Calculated properties

[DFT (PBEsol)] orthorhombic AuPdRhZr in Pmmm, #47, ε_[010] = +1.6%, uniaxial: volume per atom = 16.0 Å³ per atom
[PET-OMat-S (machine-learned potential)] trigonal Li2P2Zr in P-3m1, #164: volume per atom = 17.1 Å³ per atom
[DFT (PBEsol)] rhombohedral In6O12W in R-3, #148, (0001) biaxial strain, ε = -3%: volume per atom = 11.9 Å³ per atom; vs observed: unstrained In6O12W (R-3): volume = 12.19 Å³/atom (diffraction)
[vdW-DF3-opt1] orthorhombic Ca6GeO2Si in Imm2, #44: volume per atom = 20.3 Å³ per atom